Computed values

DFT (r2SCAN) gives phosgenite (lead carbonate chloride) an effective LO phonon energy ħω_LO of 28 meV.

HSE06 + spin-orbit coupling gives free holes in orthorhombic Ta6BaO16 (No. 38) a thermoelectric power at 600 K and a carrier density of 1e+18 cm⁻³ of 698 μV/K, a thermoelectric power at 600 K and a carrier density of 1e+19 cm⁻³ of 500 μV/K, a thermoelectric power at 600 K and a carrier density of 1e+20 cm⁻³ of 302 μV/K and a thermoelectric power at 600 K and a carrier density of 1e+21 cm⁻³ of 117 μV/K.

DFT (r2SCAN) predicts that AgPN2 (I-42d) has an E_above_hull of 114 meV atom⁻¹, an E_coh of 4.13 eV atom⁻¹ and a density ρ of 6.28 g/cm3.

DFT (r2SCAN) gives tetragonal AlGaZnSe4 (No. 82) an ordinary index of refraction no (E ⊥ c) of 2.469 and a n (E ∥ c) of 2.499.

PBEsol + spin-orbit coupling predicts that tetragonal Sn3PdBa (No. 107) has an electron–phonon mass-enhancement parameter λ of 0.33, a percentage of the electron-phonon coupling constant λ from the three lowest branches of 31 %, a superconducting Tc of 0.00 K, a Tc (anisotropic) of 0.00 K, a renormalized Sommerfeld coefficient γ0(1 + λep) of 5.4 mJ/(K² mol of formula units) and a N(EF) for both spins of 0.35 per eV per atom.

DFT (r2SCAN) gives rhombohedral Zn5TeSe4 (No. 160) a Kurtz–Perry effective second-harmonic generation coefficient dKP of 24.1 pm/V, a maximum SHG coefficient d for parallel pump and harmonic polarizations of 35.6 pm/V and a Miller's delta of 0.126 pm/V.

r2SCAN and r2SCAN+rVV10 predicts that monoclinic diindium pentatelluride (In2Te5) (No. 12) has a static dielectric constant κ of 54.8.

hybrid DFT (HSE06) gives pyrochlore Ru2Cd2O7 an optical permittivity ε_opt of 9.86, a refr. index of 3.14, a birefringence of 0.000, a reflectivity below the band gap of 0.267 and a high-frequency polarizability α∞ of 23.2 Å³ per formula unit.

DFT (r2SCAN) predicts that Nb2RuPtSn2 (I-42d) has a highest infrared-active longitudinal optical mode frequency of 267 cm⁻¹.

HSE06 + spin-orbit coupling gives holes in Zn2AlAsO6 (C2/c) a thermoelectric power at 900 K and a carrier density of 1e+18 cm⁻³ of 841 μV/K, a thermoelectric power at 900 K and a carrier density of 1e+19 cm⁻³ of 642 μV/K, a thermoelectric power at 900 K and a carrier density of 1e+20 cm⁻³ of 444 μV/K and a thermoelectric power at 900 K and a carrier density of 1e+21 cm⁻³ of 245 μV/K.

hybrid DFT (HSE06) predicts that trigonal AlGaZnF6 (No. 149) has an optical permittivity ε_opt of 2.29, a refr. index of 1.51, a birefringence of 0.003, a reflectivity below the band gap of 0.042 and a high-frequency polarizability α∞ of 9.24 Å³ per formula unit.

r2SCAN + spin-orbit coupling gives ErH3 (P-3c1) (remark: The undoped crystal's own electrons and holes change the coefficient by 10 μV/K or more up to 10¹⁹ per cm³ at 300 K, up to 10²⁰ at 600 K and up to 10²⁰ at 900 K, and the second set's often at heavier doping and lower temperature too. Those values hang on the gap, and on giving electrons and holes the same relaxation time. r2SCAN can close a real gap. In the DFT code and without spin-orbit coupling, HSE06 gives these bands a gap of 0.15 eV) a thermoelectric power of the undoped crystal at room temperature of 6 μV/K, a thermoelectric power of the undoped crystal at 600 K of 9 μV/K and a thermoelectric power of the undoped crystal at 900 K of 10 μV/K.

DFT (r2SCAN) gives orthorhombic Zn5Ba (No. 63) an a-axis resistivity at room temperature of 47 micro-ohm cm, a resistivity ρb at room temperature of 34 micro-ohm cm and an electrical resistivity along the c axis at room temperature of 25 micro-ohm cm.

HSE06 + spin-orbit coupling predicts that conduction electrons in trigonal CdMgS2 (No. 156) has a thermoelectric power at 900 K and a carrier density of 1e+18 cm⁻³ of -446 μV/K, a thermoelectric power at 900 K and a carrier density of 1e+19 cm⁻³ of -253 μV/K and a thermoelectric power at 900 K and a carrier density of 1e+20 cm⁻³ of -95 μV/K.

r2SCAN + spin-orbit coupling predicts that monoclinic PdPb2Cl6 (No. 14) has a thermoelectric power of the undoped crystal at 900 K of 271 μV/K.

r2SCAN+U gives MnFeF5 (C2/c) a vibrational contribution to the free energy at 50 K of 48 meV atom⁻¹, a vibrational contribution to the free energy at 100 K of 46 meV atom⁻¹, a vibrational contribution to the free energy at 200 K of 32 meV atom⁻¹, a vibrational contribution to the free energy at 298 K of 9 meV atom⁻¹, a vibrational contribution to the free energy at 600 K of -101 meV atom⁻¹ and a vibrational contribution to the free energy at 1000 K of -303 meV atom⁻¹.

DFT (r2SCAN) gives orthorhombic AlSrON (No. 29) an effective LO phonon energy ħω_LO of 56 meV.

r2SCAN+rVV10 predicts that Sr2GeTe2S2 (P21/m) has a root-mean-square displacement of Sr along one axis at 0 K of 0.048 angstrom, a root-mean-square displacement of Ge along one axis at 0 K of 0.042 angstrom, a root-mean-square displacement of Te along one axis at 0 K of 0.046 angstrom and a root-mean-square displacement of S along one axis at 0 K of 0.054 angstrom.

HSE06 + spin-orbit coupling gives holes in Ag2ZnGeTe4 (I-4) a peak τ-scaled power factor σS²/τ at room temperature under the constraint abs(S) ≥ 100 μV K⁻¹ of 4.6 ×10¹⁰ W/(m K² s).

DFT (r2SCAN) predicts that KMgP (P4/nmm) has a mean atomic volume of 24.9 Å3/atom.

r2SCAN+U and HSE06 gives triclinic K2Ni(H2P2O7)2·2H2O (No. 2) a ν of the strongest IR band of 2619 cm⁻¹, an infrared intensity IIR of the strongest IR-active phonon of 8408 km/mol, a total infrared absorption intensity of 35157 km/mol and a highest infrared-active longitudinal optical mode frequency of 3461 cm⁻¹.

r2SCAN+U and HSE06 predicts that V3Mo(PO4)6 (P1) has a static dielectric constant κ of 17.2.

Measurements on B13C2 (R-3m) find a bulk modulus of 239 GPa (trigonal boron carbide, ordered, single crystal, 293 K, single-crystal XRD in diamond anvil cell). DFT (r2SCAN) predicts that B13C2 (R-3m) has a dω_max/dP of 4.1 cm-1/GPa, a mode Grüneisen parameter of the highest-frequency phonon of 0.60, a lowest mode Grüneisen constant from 50 cm-1 upwards of -0.98 and a volumetric elastic modulus of 229 GPa.

DFT (r2SCAN) predicts that triclinic AlKAs2O7 (No. 2) has a static dielectric constant κ of 9.9.